Simulation summary

- Fr3HCl2 (P-3m1): r2SCAN+D3(BJ)-ATM mean high-frequency relative permittivity 2.595, n∞ (orientational average) 1.611, birefringence (ne − no) 0.000
- Al2NP (R3m): rev-vdW-DF2 elastic stiffness constant C44 50.39 GPa, Poisson's ratio (Voigt–Reuss–Hill average) 0.278, Vickers hardness (empirical model) 8.668 GPa, polycrystalline longitudinal sound velocity 8.334 km/s, polycrystalline transverse sound velocity 4.621 km/s, θD from the mean sound velocity 617.6 K
- CdI2-type HfS2, biaxial ε∥ = +0.5%, (0001) plane: LDA volume 20.7 Å³ per atom
- rhombohedral titanium oxide (Ti3O) (#167): LDA density of electronic states g(E) within roughly 0.2 eV on either side of the Fermi level 0.545 states/eV per atom
- tetragonal lanthanum ruthenium germanide (LaRu2Ge2) (#139): HISS theoretical energy band gap 0.00 eV
- tetragonal silver mercury gallium telluride (AgHg2GaTe4) (#121): optPBE-vdW volume 34.7 Å³ per atom
- rhombohedral lead mercury telluride (Pb3HgTe4) (#160): r2SCANh theoretical energy band gap 1.10 eV
- hexagonal Hf-Pt-Ga compound HfPt2Ga (#194), biaxial ε∥ = +0.75%, (11-20) plane: r²SCAN density of electronic states g(E) within roughly 0.2 eV on either side of the Fermi level 0.379 states/eV per atom, strain energy Es 1.741 meV/atom, average in-plane stress (tensile positive) 2.162 GPa
- orthorhombic titanium copper zinc germanide (TiCuZnGe) (#47): HSE06 density of electronic states g(E) within roughly 0.2 eV on either side of the Fermi level 0.259 states/eV per atom, average Fermi velocity 7.450 10⁵ m/s, shear modulus (VRH average) 72.39 GPa, Hill-averaged Young's modulus 182.1 GPa, Poisson's ratio (Voigt–Reuss–Hill average) 0.258, polycrystalline longitudinal sound velocity 5.534 km/s
- rhombohedral TaBSe (#166): r²SCAN (remark: doubtful: it includes the strain energy of another functional's geometry) E_form -0.85 eV/atom
- tetragonal In2GeTe (#122), biaxial ε∥ = -1.6%, (001) plane: r²SCAN theoretical minimum direct band gap 0.203 eV
- orthorhombic Ga2ZnGeN4 (#25), same cell size and shape as ZnGa2SnN4: PBE0 theoretical minimum direct band gap 2.091 eV; vs experiment: unstrained Ga2ZnGeN4 (alloy, P63mc): band gap = 3.02 eV
- hexagonal Cu-Sn-Bi compound CuSnBi (#186): PET-MAD-S 1.6 (machine-learned potential) volume 24.4 Å³ per atom
- trigonal PtSn2S3Se3 (#156), ε_[0001] = +2.4%, uniaxial: r2SCAN+rVV10 strain energy Es 0.917 meV/atom, longitudinal stress in uniaxial tension (+) or compression (−) 0.510 GPa
- TeS2 (C2), +2.25% shear strain between [001] and [010]: HSE06+D3 theoretical minimum direct band gap 2.759 eV, strain energy Es 0.701 meV/atom, tangential stress 0.335 GPa
- alpha-Sn (Fd-3m), +3% biaxial strain in the (001) plane: PBEsol (remark: without LO-TO splitting) ω_max(Γ) 176 cm-1; vs experiment: Sn (diamond cubic (alpha-Sn), Fd-3m): highest zone-centre phonon = 198 cm⁻¹ (film, 300 K, Raman spectroscopy)
- trigonal Al2In4AsSb5 (#156), biaxial ε∥ = +1%, (0001) plane: HSE06 theoretical energy band gap 0.28 eV
- TiW2Nb3C3 (R3): PBEsol elastic stiffness constant C33 477.0 GPa, elastic stiffness constant C44 103.2 GPa, Poisson's ratio (Voigt–Reuss–Hill average) 0.282, polycrystalline longitudinal sound velocity 6.449 km/s, polycrystalline transverse sound velocity 3.555 km/s, θD from the mean sound velocity 501.1 K
- A15 SnMo3: r2SCAN+D3(BJ) volume 16.3 Å³ per atom
- monoclinic Lu2Ac2Te5S (#8): r²SCAN electron band mass 0.45 m0
- rhombohedral KB2NbO6 (#148): r²SCAN (remark: doubtful) electron band mass 1.22 m0
- orthorhombic Hf-V-W compound HfVW2 (#65): MACE-MPA-0 (machine-learned potential) shear modulus (VRH average) 71.43 GPa, Hill-averaged Young's modulus 194.4 GPa, Poisson's ratio (Voigt–Reuss–Hill average) 0.360, polycrystalline longitudinal sound velocity 4.707 km/s, polycrystalline transverse sound velocity 2.198 km/s, θD from the mean sound velocity 287.9 K
- orthorhombic mercury tantalum oxide (HgTa2O6) (#44): GAM electron band mass 0.68 m0
- rhombohedral cesium rubidium sulfide (CsRbS) (#166): PBEsol lowest zone-center optical phonon frequency (negative if imaginary) 42.58 cm-1
- trigonal HfLaSbO6 (#149): HSE06 theoretical energy band gap 5.17 eV
- W3Te5O (Cm): rVV10 volume 25.0 Å³ per atom
- HfSnO4 (I-4m2): SevenNet-0 (machine-learned potential) E_form -2.58 eV/atom
- tetragonal Ag-Cu compound Ag2Cu (#139): HSE06 volume 15.9 Å³ per atom
- rhombohedral Mg-V-Rh compound Mg3VRh4 (#166): HSE06 theoretical energy band gap 0.00 eV
- cubic zinc silicide (Zn2Si) (#225): PBEsol (remark: without LO-TO splitting) ω_max(Γ) 253 cm-1
- rhombohedral zirconium gold carbide (Zr2AuC) (#166): r²SCAN E_form -0.80 eV/atom
- hexagonal Y-Pd-Al compound YPd2Al (#194), under an applied pressure of 9 GPa: CHGNet 0.3.0 (machine-learned potential) volume 17.6 Å³ per atom